First-principles data

r²SCAN gives TbNiC2 in Amm2 an a-axis resistivity at 300 K of 37 μΩ cm, a ρ (I ∥ b) at 300 K of 94 μΩ cm and an electrical resistivity along the c axis at 300 K of 140 μΩ cm.

PBEsol + SOC gives La$_{3}$Ta$_{2}$N$_{6}$ in No. 139 an a-axis resistivity at 300 K of 52 μΩ cm and an electrical resistivity along the c axis at 300 K of 2900 μΩ cm.

PBEsol + SOC gives indium(III) antimonide-IV in No. 63 an a-axis resistivity at 300 K of 15 μΩ cm, a ρ (I ∥ b) at 300 K of 22 μΩ cm and an electrical resistivity along the c axis at 300 K of 39 μΩ cm.

r²SCAN predicts that YGa$_{2}$ in No. 191 has an a-axis resistivity at 300 K of 23 μΩ cm and an electrical resistivity along the c axis at 300 K of 48 μΩ cm. Measurements on YGa2 (P6/mmm) find a resistivity of 48 μΩ cm (film, 295 K, four-probe).

r²SCAN predicts that MgZrBi in No. 129 has an a-axis resistivity at 300 K of 12 μΩ cm and an electrical resistivity along the c axis at 300 K of 340 μΩ cm.

r²SCAN predicts that Ba3Mg3In8 in Immm has an a-axis resistivity at 300 K of 38 μΩ cm, a ρ (I ∥ b) at 300 K of 60 μΩ cm and an electrical resistivity along the c axis at 300 K of 29 μΩ cm.

r²SCAN gives Ba$_{4}$CaMg$_{3}$ in No. 47 an a-axis resistivity at 300 K of 64 μΩ cm, a ρ (I ∥ b) at 300 K of 83 μΩ cm and an electrical resistivity along the c axis at 300 K of 100 μΩ cm.

r²SCAN predicts that Y$_{4}$Ru$_{3}$Zn in No. 123 has an a-axis resistivity at 300 K of 17 μΩ cm and an electrical resistivity along the c axis at 300 K of 9.0 μΩ cm.

r²SCAN predicts that CsC8 in P6/mmm has an a-axis resistivity at 300 K of 8.6 μΩ cm and an electrical resistivity along the c axis at 300 K of 250 μΩ cm.

r²SCAN predicts that Hf2V3Co in R-3m has an a-axis resistivity at 300 K of 38 μΩ cm and an electrical resistivity along the c axis at 300 K of 29 μΩ cm.

r²SCAN predicts that Zr$_{2}$Ag in No. 139 has an a-axis resistivity at 300 K of 29 μΩ cm and an electrical resistivity along the c axis at 300 K of 23 μΩ cm.

r²SCAN predicts that Y$_{3}$Ag$_{2}$Al$_{7}$ in No. 166 has an a-axis resistivity at 300 K of 20 μΩ cm and an electrical resistivity along the c axis at 300 K of 24 μΩ cm.

r²SCAN predicts that Sc$_{3}$ZrN$_{4}$ in No. 65 has an a-axis resistivity at 300 K of 11 μΩ cm, a ρ (I ∥ b) at 300 K of 11 μΩ cm and an electrical resistivity along the c axis at 300 K of 11 μΩ cm.

PBEsol + SOC gives HfCuSi$_{2}$ in No. 129 an a-axis resistivity at 300 K of 18 μΩ cm and an electrical resistivity along the c axis at 300 K of 28 μΩ cm.

r²SCAN predicts that Zr$_{3}$AlN in No. 63 has an a-axis resistivity at 300 K of 16 μΩ cm, a ρ (I ∥ b) at 300 K of 120 μΩ cm and an electrical resistivity along the c axis at 300 K of 44 μΩ cm.

r²SCAN predicts that vanadium aluminium carbide in No. 160 has an a-axis resistivity at 300 K of 14 μΩ cm and an electrical resistivity along the c axis at 300 K of 67 μΩ cm. As measured, V2AlC (211 MAX phase, P63/mmc) has a resistivity of 25 μΩ cm (300 K). As measured, V2AlC (P63/mmc) has a resistivity of 80 μΩ cm (polycrystal, 295 K, four-probe).